When InBP2 (R3m) is calculated with PW91, the volume is 18.9 Å³/atom.
We ran LDA on PbSiC2 (Pmm2) and found that its density of states within about 0.2 eV of the Fermi level is 0.307 states/eV per atom and its mean Fermi velocity is 7.876 10⁵ m/s.
We ran r2SCAN on Sr2SnPbO6 (P4/mmm) and found that its formation energy is -2.12 eV/atom.
When CdHgS2 (P3m1) (P3m1 order with 17% unlike pairs) is calculated with HSE06 (remark: doubtful: it includes the strain energy of another functional's geometry), the energy relative to the P3m1 order with 33% unlike pairs is -0.513 meV/atom.
We ran PBE on RbKCl2 (P4/mmm) (-1.6% uniaxial strain along [001]) (remark: without LO-TO splitting) and found that its highest zone-center phonon is 174 cm-1.
We ran PET-OMat-S (machine-learned potential) on Al2AsSb (P3m1) (-1% biaxial strain in the (0001) plane) (remark: without LO-TO splitting) and found that its highest zone-center phonon is 360 cm-1.
We ran PET-MAD-S 1.6 (machine-learned potential) on Hf3Zr3CN5 (Cm) (+3% uniaxial strain along [100]) and found that its volume is 12.1 Å³/atom.
When MnBi2Se2Te2 (R3m) (+2% biaxial strain in the (0001) plane) is calculated with PBE+D3(BJ), the volume is 28.3 Å³/atom.
We ran PBEsol on Ni4HfZrSi4 (Cmmm) and found that its lattice constant a is 5.266 Å, its lattice constant b is 9.613 Å, its lattice constant c is 5.264 Å, its density is 7.688 g/cm³ and its mean distance to the nearest neighbour is 2.369 Å.
We ran LDA on AlGaO3 (R3c) (+0.5% uniaxial strain along [0001]) and found that its calculated band gap is 4.15 eV. When AlGaO3 (alloy, R-3c) is measured, the band gap is 6.45 eV (film, XPS energy-loss onset).
We ran PBE on YFeGa (Pnma) and found that its volume is 18.8 Å³/atom.
When Mg8S5Se3 (P3m1) is calculated with PET-OMat-S (machine-learned potential), the volume is 24.5 Å³/atom.
We ran r2SCAN on spinel CdCr2S4 (Fd-3m) (-0.5% biaxial strain in the (001) plane) and found that its lowest optical phonon at the zone centre (negative if imaginary) is 96.00 cm⁻¹.
When Ga8Se7S (P3m1) (+1% biaxial strain in the (0001) plane) is calculated with PBE+D3(BJ), the strain normal to the (0001) plane is -0.647 %.
We ran PBE on Cu2Ta2O7 (C2) and found that its formation energy is -1.89 eV/atom.
When Au3La (P4/mmm) is calculated with PBE, the elastic Debye temperature is 115.4 K.
When GeSi2O6 (C2) (+3% biaxial strain in the (001) plane) is calculated with SevenNet-l3i5 (machine-learned potential), the volume is 14.3 Å³/atom.
When MnFeNi6 (P4/mmm) (+1.2% biaxial strain in the (110) plane) is calculated with MACE-MPA-0 (machine-learned potential), the energy relative to the unstrained cell is 3.788 meV/atom and the mean in-plane stress, positive in tension is 4.414 GPa.
When InAlPSb (P-4m2) is calculated with PBE (remark: doubtful: the gap is so narrow that the bands may be inverted), the electron effective mass is 0.05 m_e.
We ran MACE-MPA-0 (machine-learned potential) on WMoO6 (P4/mmm) and found that its elastic constant C44 is 63.18 GPa, its Poisson's ratio (Hill average) is 0.266, its longitudinal speed of sound in a polycrystal is 8.007 km/s, its transverse speed of sound in a polycrystal is 4.522 km/s and its elastic Debye temperature is 616.4 K.
When LiBiO3 (R32) is calculated with SevenNet-l3i5 (machine-learned potential), the bulk modulus is 89 GPa.
We ran LDA on RbMnBi (P4/nmm) and found that its largest spin moment on one atom is 4.045 μB. In experiments on it, the ordered moment is 4.24 μB (powder, for Mn, 4.2 K, neutron diffraction).
When Mg4CdZnAs4 (Pm) is calculated with MACE-MPA-0 (machine-learned potential) (remark: without LO-TO splitting), the highest zone-center phonon is 256 cm-1.
When TiNbCSi (R3m) is calculated with r2SCAN, the volume is 13.6 Å³/atom.
We ran PBEsol on GeSiO4 (Pmn21) (+4.5% shear strain between [001] and [100]) (remark: without LO-TO splitting) and found that its highest zone-center phonon is 898 cm-1.
When Mn3Cd3O8 (C2/m) (+1.5% uniaxial strain along [010]) is calculated with PBEsol, the magnetic moment is 0.76 μB/atom.
When SrCaSn2O6 (P4/mmm) is calculated with rigid-ion Morse (force field) (remark: without LO-TO splitting), the highest zone-center phonon is 836 cm-1.
We ran PBE on Mg2Zn5STe6 (R3m) and found that its calculated smallest direct gap is 0.693 eV.
We ran vdW-DF on FeMnSSe (R3m) (+2.4% biaxial strain in the (10-10) plane, other dimensions held) and found that its mean Fermi velocity is 2.749 10⁵ m/s and its largest spin moment on one atom is 3.758 μB.
When CoIn2 (I4/mmm) is calculated with PBE, the volume is 19.2 Å³/atom. Experimentally, CoIn2 (Fddd) has a volume of 18.46 Å³/atom (diffraction).
When Zn2SeTe (P3m1) is calculated with LDA, the hole mass (harmonic mean over directions) is 0.200 m_e, the shear modulus (Hill average) is 27.53 GPa, the Young's modulus (Hill average) is 71.85 GPa, the elastic constant C11 is 100.2 GPa and the elastic constant C12 is 45.48 GPa.
When BaSrPb6 (Fm-3m) is calculated with PET-MAD-S 1.6 (machine-learned potential), the formation energy is -0.45 eV/atom.